Computed values

Calculations on Hf2SSe3 (P3m1) (-1% biaxial strain in the (0001) plane) with r²SCAN+rVV10 (remark: without LO-TO splitting) yield a highest zone-center phonon frequency of 314 cm-1.

Calculations on CdI2-type NiO₂ with PBE+D3(BJ) yield a volume of 10.1 Å³/atom.

With r2SCAN meta-GGA, we obtain for TiGeSi2O8 (Immm) (+1% biaxial strain in the (100) plane) a volume of 9.0 Å³/atom.

Calculations on MnAg (Pm3̄m, no. 221) with r2SCAN meta-GGA (remark: not the ground state) yield a net magnetic moment of 2.16 μB/atom.

Calculations on LaLuO₂S (P3m1, no. 156) (under biaxial strain of +1.5% in the (0001) plane) with SevenNet-l3i5 (machine-learned potential) yield a volume of 21.9 Å³/atom.

Calculations on ordered PdPtGe₀.₅Si₁.₅ (Pm, no. 6) with DFT (PBE) yield a density of 10.10 g/cm³, a mean distance to the nearest neighbour of 2.455 Å, a lattice constant a of 5.689 Å, a lattice constant b of 3.589 Å, a lattice constant c of 6.118 Å and a β of the conventional cell of 90.14 °.

With MACE-MPA-0 (machine-learned potential), we obtain for PbSnCO (P3m1, no. 156) (remark: doubtful: it includes the strain energy of another functional's geometry) a formation energy of 0.02 eV/atom.

Calculations on PtSi (Fm3̄m, no. 225) with DFT (PBE) yield a formation energy of -0.32 eV/atom. Experimentally, PtSi (Pnma) has a formation enthalpy of -120 kJ/mol (298.15 K).

With GFN1-xTB (tight binding), we obtain for InGa₅P₆ (Cm, no. 8) a lowest optical phonon at the zone centre (negative if imaginary) of 52.53 cm⁻¹.

With HSE06@PBE, we obtain for CsBe₂BO₃F₂ (R32, no. 155) a calculated band gap of 7.92 eV. In experiments on CsBe2BO3F2 (R32), the optical gap is 8.23 eV (UV absorption edge).

Calculations on wurtzite GaP (P63mc) with MACE-MPA-0 (machine-learned potential) yield a transverse speed of sound in a polycrystal of 3.252 km/s and an elastic Debye temperature of 391.0 K. In experiments on GaP (F-43m), the transverse speed of sound is 3.75 km/s. In experiments on GaP (zincblende, F-43m), the Debye temperature is 468 K.

Calculations on ordered Cs₀.₅K₀.₅Br (P3̄m1, no. 164) (under biaxial strain of +1.5% in the (0001) plane) with DFT (PBEsol) yield a lattice constant a of 4.796 Å, a lattice constant c of 8.311 Å, a density of 3.328 g/cm³, a mean distance to the nearest neighbour of 3.407 Å, a shortest distance from K to its first shell of neighbours of 3.348 Å and a longest distance from K to its first shell of neighbours of 3.348 Å.

With DFT (PBE), we obtain for HfTi₃TaN₅ (R3m, no. 160) a volume of 10.3 Å³/atom.

Calculations on TbVGe (Pnma, no. 62) with DFT (PBE) yield a formation energy of -0.48 eV/atom.

With DFT (PBEsol), we obtain for Li₅SbO (F4̄3m, no. 216) a formation energy of -0.92 eV/atom.

Calculations on ordered Hf₀.₅Zr₀.₅Si (Cmmm, no. 65) (in the unit cell of HfTiSi₂) with DFT (PBE) yield a density of states within about 0.2 eV of the Fermi level of 0.400 states/eV per atom.

Calculations on MoSeTe (Pm, no. 6) with PBE+D3(BJ) yield a volume of 22.4 Å³/atom.

With DFT (PBE), we obtain for SrPbRu₂O₆ (Imm2, no. 44) a net magnetic moment of 0.37 μB/atom.

With DFT (PBE), we obtain for trigonal Se (P3121) (remark: without LO-TO splitting) a highest zone-center phonon frequency of 226 cm-1. Experiment gives it a highest zone-centre phonon of 237 cm⁻¹ (trigonal, A1 Raman).

With DFT-LDA, we obtain for Co₆TiSiGe₅ (P6mm, no. 183) (ε_[0001] = +0.75%, uniaxial) a net magnetic moment of 0.00 μB/atom.

Calculations on Ga₂S₃ (Imm2, no. 44) (external pressure of 6 GPa) with DFT-LDA yield a static dielectric constant of 10.5. In experiments on Ga2S3 (γ, F-43m) at ambient pressure, the static permittivity is 7.5 (298 K, infrared reflectivity).

Calculations on ordered Ba₀.₅Sr₀.₅ZrO₃ (Amm2, no. 38) with SevenNet-l3i5 (machine-learned potential) yield a volume of 15.1 Å³/atom.

With r2SCAN meta-GGA, we obtain for WNbAl₆ (C2/m, no. 12) a density of states within about 0.2 eV of the Fermi level of 0.386 states/eV per atom.

With SevenNet-0 (machine-learned potential), we obtain for InAlS₃ (R3c, no. 161) a volume of 19.8 Å³/atom.

With PET-MAD-S 1.6 (machine-learned potential), we obtain for ordered Hf₀.₅Ti₀.₅N (P6̄m2, no. 187) a bulk modulus of 234 GPa.

With HSE06@PBE, we obtain for ordered Mg₀.₅Zn₀.₅Se (Cm, no. 8) (ε_[001] = -1.2%, uniaxial) a calculated smallest direct gap of 2.811 eV.

With rev-vdW-DF2, we obtain for ordered SnS₁.₅Se₀.₅ (P3m1, no. 156) (external pressure of 4 GPa) a volume of 21.7 Å³/atom.

Calculations on Cs₂GeCl₃I₃ (R3m, no. 160) with SevenNet-l3i5+D3(BJ) (machine-learned potential) (remark: without LO-TO splitting) yield a highest zone-center phonon frequency of 282 cm-1.

With GFN1-xTB (tight binding), we obtain for CuAu-ordered GaP₀.₅As₀.₅ (P4̄m2, no. 115) a volume of 23.2 Å³/atom.

Calculations on Na₆SiWO₈ (P2, no. 3) with DFT (PBEsol) yield a volume of 11.7 Å³/atom.

With rev-vdW-DF2, we obtain for HfPtS₄ (C2/m, no. 12) a calculated smallest direct gap of 0.807 eV.

Calculations on TaNbO₅ (Pmc2₁, no. 26) (ε_[100] = -4.5%, uniaxial) with SevenNet-0 (machine-learned potential) yield an energy relative to the unstrained cell of 20.63 meV/atom and a uniaxial stress, positive in tension of -10.73 GPa.